Calculated properties

r2SCAN+rVV10 predicts that triclinic C6H18FeHgN4S5Sb2 (space group No. 2) has an energy above the convex hull of 98 meV per atom, an E_coh of 3.84 eV atom⁻¹, a density of 3.12 g cm⁻³ and a SOC-corrected formation energy of -0.217 eV atom⁻¹.

DFT-r2SCAN predicts that TiNbCrIr (space group F-43m) has a ΔH_f of -0.42 eV atom⁻¹.

DFT-r2SCAN predicts that monoclinic Ag2Cr2PdS6 (space group No. 12) has a n(Ag 4d) per atom summed over filled states of 9.8, an occupied Ag 4d band center relative to the valence band maximum of -3.55 eV, a n(Pd 4d) per atom summed over filled states of 8.5, an occupied Pd 4d band center relative to the valence band maximum of -4.05 eV, a n(Cr 3d) per atom summed over filled states of 4.7 and an occupied Cr 3d band center relative to the valence band maximum of -2.09 eV.

r2SCAN+rVV10 gives orthorhombic NbRuTe4 (space group No. 31) a V/N of 25.9 Å³/atom.

DFT-r2SCAN gives hexagonal IrSb2Sc6 (space group No. 189) an unscreened intraband plasma energy of 1.91 eV, a lowest principal unscreened plasma frequency of 1.39 eV, a lowest plasmon energy of 14.97 eV, an opaque-surface solar absorptance α_sol of 52 %, a visible transmittance T_vis at a film thickness of 10 nm of 42 % and a hyperbolic window width of 0.00 eV.

DFT-r2SCAN gives the 121Sb Mössbauer spectrum of Sc5AuSb2 (space group Pbam) a Sb Mössbauer isomer shift with respect to InSb of 1.84 mm/s, a quadrupole coupling eQV_zz at the Sb site of -0.83 mm/s, a principal component of the electric field gradient at the antimony site of 1.89 ×10²¹ V/m² and a η of the EFG at Sb of 0.05.

DFT-r2SCAN predicts that tetragonal AgGa2Ir2MnTi2 (space group No. 115) has an average Bader volume of Ti of 9.6 Å3, an average Bader volume of Mn of 12.5 Å3, an average Bader volume of Ir of 22.2 Å3, an average Bader volume of Ag of 16.0 Å3 and an average Bader volume of Ga of 12.9 Å3.

DFT-r2SCAN predicts that Y5TiP6 (space group C2/m) has a Re ε_r at 633 nm wavelength of 8.6 and an ε″(633 nm) of 12.

r2SCAN+U predicts that monoclinic Ba3CrO9Zr2 (space group No. 12) has a n(O 2p) per atom summed over filled states of 5.1 and an occupied O 2p band center relative to the valence band maximum of -2.16 eV.

r2SCAN+rVV10 predicts that monoclinic C19H14Cl2O3 (space group No. 4) has a mean net atomic charge of C from Bader analysis of 0.15 e, a mean net atomic charge of H from Bader analysis of 0.08 e, a mean net atomic charge of O from Bader analysis of -1.19 e and a mean net atomic charge of Cl from Bader analysis of -0.23 e.

DFT-r2SCAN predicts that orthorhombic LaPt10Y (space group No. 47) has an interband part of Im ε(ω) at a photon energy of 0.5 eV of 59, an interband part of Im ε(ω) at a photon energy of 0.75 eV of 41, an interband part of Im ε(ω) at a photon energy of 1 eV of 52, an interband part of Im ε(ω) at a photon energy of 1.25 eV of 39, an interband part of Im ε(ω) at a photon energy of 1.5 eV of 30 and an interband part of Im ε(ω) at a photon energy of 2 eV of 24.

DFT-r2SCAN gives tetragonal InNb14Ti (space group No. 123) (remark: metallic, and in good metals electrons carry most of the heat) a K/G of 4.26, a longitudinal speed of sound of 5.10 km s⁻¹, a shear-wave speed c_s of 2.16 km s⁻¹, a Debye sound velocity v_D of 2.44 km s⁻¹, a T_D of 276 K and a minimum lattice contribution to the thermal conductivity of 0.76 W/m-K.

DFT-r2SCAN gives Ta5Nb2W5 (space group C2/m) a color coordinate L* of 78, a CIELAB a* of 1, a color parameter b* of 2 and a C* of 3.

DFT-r2SCAN gives PtSbS (space group P213) (remark: metallic, and in good metals electrons carry most of the heat) a Wiedemann–Franz estimate of κ_e at room temperature of 9.8 W/m-K, a K/G of 2.83, a longitudinal speed of sound of 4.10 km s⁻¹, a shear-wave speed c_s of 2.01 km s⁻¹, a Debye sound velocity v_D of 2.26 km s⁻¹, a T_D of 247 K and a minimum lattice contribution to the thermal conductivity of 0.61 W/m-K. In experiments on it, the Debye temperature is 256 K (ullmannite-type cubic, ceramic, calorimetric, heat capacity).

r2SCAN+rVV10 predicts that InAlS2 (space group C2/m) has a n(In 5s) per atom summed over filled states of 1.8, an occupied In 5s band center relative to the valence band maximum of -3.19 eV, a n(In 5p) per atom summed over filled states of 1.0, a n(Al 3p) per atom summed over filled states of 1.6, a n(S 3p) per atom summed over filled states of 4.7 and an occupied S 3p band center relative to the valence band maximum of -3.17 eV.

r2SCAN+rVV10 shifted to the HSE06 gap gives Pt(SO4)2 (space group C2/m) a refractive index in the long-wavelength limit of 1.93, a clamped-ion dielectric permittivity ε(∞) of 3.74, a refractive index at 589 nm of 2.00, an optical anisotropy Δn in the long-wavelength limit of 0.399, a Δn at 589 nm of 0.455 and an Abbe number of 19.